1. hexagonal AuInTe2 in P-6m2, 2 GPa: LDA volume 31 Å³ per atom
2. Ni4GeSi3 in Pm: GGA-PBEsol volume 12 Å³ per atom
3. trigonal TaMoN2 in P3m1: PET-OMAD-S (machine-learned potential) volume 10 Å³ per atom
4. tetragonal Co4Al3Fe in P4/mmm, P4/mmm atomic arrangement with 33% mixed pairs: SevenNet-0 (machine-learned potential) volume 12 Å³ per atom
5. trigonal HfSSe in P3m1: PBE+D3(BJ) volume 23 Å³ per atom
6. Al3B3N4Sb2 in Amm2: PBE+D3(BJ) volume 16 Å³ per atom
7. trigonal CaZn2P2 in P-3m1: PBE+D3 volume 19 Å³ per atom [observed: volume 19.31 Å³/atom (diffraction)]
8. hexagonal ordered In0.5Ga0.5S0.5Se0.5 in P-6m2, 6 GPa: PBE+D3(BJ) volume 22 Å³ per atom